Computed values

At the PET-OMat-S (machine-learned potential) level, a 2D slab of ScGe2SbSe5 (biaxially strained in plane by -1.5%) shows an energy relative to the unstrained cell of 2.940 meV/atom and a mean in-plane stress, positive in tension of -2.089 N/m.
According to CHGNet 0.3.0 (machine-learned potential), ordered Si0.375Ge0.625 in P-43m has a lowest optical phonon at the zone centre (negative if imaginary) of -26.53 cm⁻¹.
At the r²SCAN+rVV10 level, ordered Ge0.5Si0.5SbCl in Pmm2 (lattice parameters set to GeSiBi2Cl2 values) shows a density of states within about 0.2 eV of the Fermi level of 0.341 states/eV per atom.
At the DFT-r2SCAN level, rutile TiO2 in P4_2/mnm shows a theoretical band gap of 2.18 eV. As measured, it has a band gap of 3.0 eV (rutile).
At the DFT-PBEsol level, Nb2W2Mo in C2/m (-3% (001) biaxial strain) shows a density of states within about 0.2 eV of the Fermi level of 0.486 states/eV per atom, an energy relative to the unstrained cell of 31.91 meV/atom and a mean in-plane stress, positive in tension of -10.95 GPa.
At the HSE06@PBE level, MgZn2O3 in Imm2 shows a theoretical smallest direct gap of 3.272 eV. As measured, MgZn2O3 (alloy, P63mc) has a band gap of 3.99 eV (film, optical transmission).
According to DFT (LDA), ordered PbSe0.125Te0.875 in C2/m ([010] axis strained uniaxially by +1.6%) has a mean electron mass of 0.12 m_e.
At the DFT-PBE level, La2CoNiBi in Pbam shows a largest spin moment on one atom of 0.930 μB.
At the DFT-r2SCAN level, Hf2N2O in P2 shows a volume of 12.4 Å³/atom.
According to SCAN, ordered AlP0.5As0.5 in R3m (under 1.5 GPa) has a theoretical band gap of 1.68 eV.
At the rigid-ion Morse (force field) level, Zr2TiSiO8 in I-4 shows a bulk modulus of 247 GPa.
According to DFT-PBE, ordered NaTa0.5Nb0.5O3 in Amm2 has a volume of 12.7 Å³/atom.
At the vdW-DF2 level, PtNiSi in F-43m (+1.5% (110) biaxial strain) shows a density of states within about 0.2 eV of the Fermi level of 0.497 states/eV per atom and a mean Fermi velocity of 5.830 10⁵ m/s.
At the PET-OMAD-S+D3(BJ) (machine-learned potential) level, NaLiNb2O6 in R3 shows a volume of 11.1 Å³/atom.
According to DFT-r2SCAN, Li3CaMnAs3 in R-3 has a largest spin moment on one atom of 2.912 μB.
At the HSE06@PBE level, InS in Pnnm (input structure in space group P21/c) shows a theoretical smallest direct gap of 2.444 eV. In the lab, InS (Pnnm) shows a smallest direct gap of 2.58 eV (orthorhombic, single crystal, 10 K, optical absorption).
At the PET-OMAD-S (machine-learned potential) level, MgCdZn2Te4 in Pm shows a shear modulus (Hill average) of 16.34 GPa and a Young's modulus (Hill average) of 43.34 GPa.
According to PBE+U, CsK2VF7 in P4/mbm has a volume of 18.2 Å³/atom.
At the LAK level, a 2D slab of BiSbSeTe2 shows a theoretical smallest direct gap of 1.338 eV.
At the DFT (LDA) level, In2SeS in P-3m1 shows a theoretical smallest direct gap of 0.453 eV.
According to DFT-PBE, SnGeTeSe in P1 has a lattice constant a of 6.196 Å, a lattice constant b of 6.212 Å, a lattice constant c of 7.408 Å, a density of 5.593 g/cm³ and a mean distance to the nearest neighbour of 2.750 Å.
At the DFT-PBEsol level, Ta3Nb3AsP5 in Cm ([001] axis strained uniaxially by -1.2%) shows an energy relative to the unstrained cell of 1.838 meV/atom and a uniaxial stress, positive in tension of -2.954 GPa.
At the MACE-MPA-0 (machine-learned potential) level, CdZnO2 in P3m1 (remark: without LO-TO splitting) shows a top optical phonon of 512 cm-1.
At the DFT-PBE level, Ta2CrN3 in P-6 shows a net moment of 0.20 μB/atom.